Simulation summary

| Formula | Space group | System | Theory | Remark | Result | observed |
|---|---|---|---|---|---|---|
| Ti4NbN5 | R-3m | - | r2SCAN meta-GGA | - | volume 9.8 Å³ per atom | - |
| Fe4Co3Ni | Cmmm | -1.5% biaxial strain in the (001) plane | DFT (PBEsol) | doubtful | lattice constant a 5.712 Å; lattice constant b 7.701 Å; lattice constant c 3.959 Å; longest distance from Fe to its first shell of neighbours 2.917 Å | - |
| NbP (niobium phosphide) | I4_1md | -3% uniaxial strain along [110], other dimensions held | PET-OMAD-S (machine-learned potential) | without LO-TO splitting | top optical phonon 421 cm⁻¹ | unstrained NbP (non-centrosymmetric body-centred tetragonal (NbAs type), I41md): highest zone-centre phonon = 389.2 cm⁻¹ (single crystal, 300 K, polarized micro-Raman) |
| B6P (boron subphosphide) | R-3m | at 6 GPa | DFT-LDA | - | volume 8.2 Å³ per atom | - |
| Li2VNbO6 | R3 | on the lattice of Li2TaNbO6 | DFT-LDA | doubtful | mean electron mass 2.04 electron masses | - |
| CuPt-type PtAg | - | - | EAM (force field) | - | volume 15.3 Å³ per atom | - |
| cubic strontium ferrate(IV) | - | - | SevenNet-0 (machine-learned potential) | - | longitudinal speed of sound in a polycrystal 5.773 km/s; transverse speed of sound in a polycrystal 2.921 km/s; elastic Debye temperature 425.9 K | - |
| ordered CdTe0.25S0.75 | P-43m | +1.6% uniaxial strain along [111] | DFT (PBEsol) | - | volume 27.1 Å³ per atom | - |